Computed values

MgCu7S5Se3 (P3m1), +0.5% biaxial strain in the (0001) plane | SOGGA | theoretical band gap Eg: 0.00 eV
InSiO3 (P-31m), -2% [1-100] uniaxial strain | GW (G₀W₀@r²SCAN) | theoretical smallest direct gap: 4.454 eV
CaCoPdGe2 (I-4m2) | SCAN+rVV10 | total magnetic moment per atom: 0.24 μB/atom
ScSeS (P-1) | SevenNet-l3i5 (machine-learned potential) | G_VRH: 18.24 GPa | E_Hill: 47.50 GPa | Voigt-Reuss-Hill Poisson ratio ν_VRH: 0.302 | polycrystalline longitudinal elastic wave velocity vl: 4.055 km s⁻¹ | transverse wave speed cT in a polycrystalline solid: 2.159 km s⁻¹ | Debye temperature from elastic wave velocities: 256.0 K
Sc2AlCo3 (R-3m) | PBEsol | volume per atom: 13.7 A^3/atom
HfFe2Ge (Fm-3m) | r²SCAN+SOC (remark: doubtful) | me*: 1.24 mₑ
Lu2Si2O7 (Fd-3m) | MACE-MPA-0 (machine-learned potential) | polycrystalline longitudinal elastic wave velocity vl: 6.967 km s⁻¹ | transverse wave speed cT in a polycrystalline solid: 3.893 km s⁻¹ | Debye temperature from elastic wave velocities: 601.0 K
CdHgZn2Te4 (Pm) | SevenNet-l3i5+D3(BJ) (machine-learned potential) | compression modulus: 43 GPa
Cr3Pt13 (Amm2) | r2SCAN (remark: not the ground state) | electronic density of states near the Fermi level (within about 0.4 eV): 1.059 states/eV per atom | spin polarization around the Fermi energy: 44.54 % | maximum local spin moment: 3.163 Bohr magnetons
GaIn4As2Sb3 (I-4m2) | B1WC | theoretical band gap Eg: 0.00 eV
B2 TiRu, +0.75% [111] uniaxial strain | SCAN | theoretical band gap Eg: 0.00 eV; vs lab value: unstrained TiRu (B2, Pm-3m): band gap 0 eV (a metal, no gap)
Nb4V2Mo3 (P-3m1) | HSE06 | electronic density of states near the Fermi level (within about 0.2 eV): 0.730 states/eV per atom
WZnAl2 (I-4m2) | vdW-DF-cx | volume per atom: 14.7 A^3/atom
wurtzite InN (P6_3mc) | r2SCAN (remark: doubtful: the gap is so narrow that the bands may be crossed or inverted) | theoretical band gap Eg: 0.08 eV; vs lab value: band gap 0.67 eV
Ba4PBiSe (I4mm) | MACE-MPA-0 (machine-learned potential) | heat of formation: -0.99 eV atom⁻¹
K2S5 (C2/m) | MACE-MPA-0 (machine-learned potential) | heat of formation: -0.51 eV atom⁻¹; vs lab value: K2S5 (P212121): formation enthalpy -469 kJ/mol (at 298 K, from a table of recommended values)
CaHfCl6 (R-3) | PBEsol | heat of formation: -2.08 eV atom⁻¹
Sc2Ti6AsP3 (Amm2) | r2SCAN | theoretical band gap Eg: 0.00 eV
Ga2AlB2N5 (Imm2), [010], [001] shear strain component = +3.6% | MACE-MPA-0+D3(BJ) (machine-learned potential) | strain energy per atom: 6.590 meV per atom | shear stress component: 6.738 GPa
BaMoSbO6 (P312) | WC | electronic density of states near the Fermi level (within about 0.2 eV): 0.294 states/eV per atom
GeCl3 (R-3), external pressure of 3 GPa | evGW0@r²SCAN | theoretical smallest direct gap: 6.894 eV | median energy of optical excitations: 12.28 eV
TiV2AlC2 (P63/mmc) | r²SCAN+SOC | theoretical band gap Eg: 0.00 eV
RbKAg2Te2 (P-3m1) | PET-MAD-S 1.6 (machine-learned potential) | elastic stiffness coefficient c44: 12.68 GPa | Voigt-Reuss-Hill Poisson ratio ν_VRH: 0.249 | polycrystalline longitudinal elastic wave velocity vl: 3.118 km s⁻¹ | transverse wave speed cT in a polycrystalline solid: 1.803 km s⁻¹ | Debye temperature from elastic wave velocities: 185.8 K
Ti3Mo2C2N3 (R3m) | PET-OMat-S (machine-learned potential) | heat of formation: -0.88 eV atom⁻¹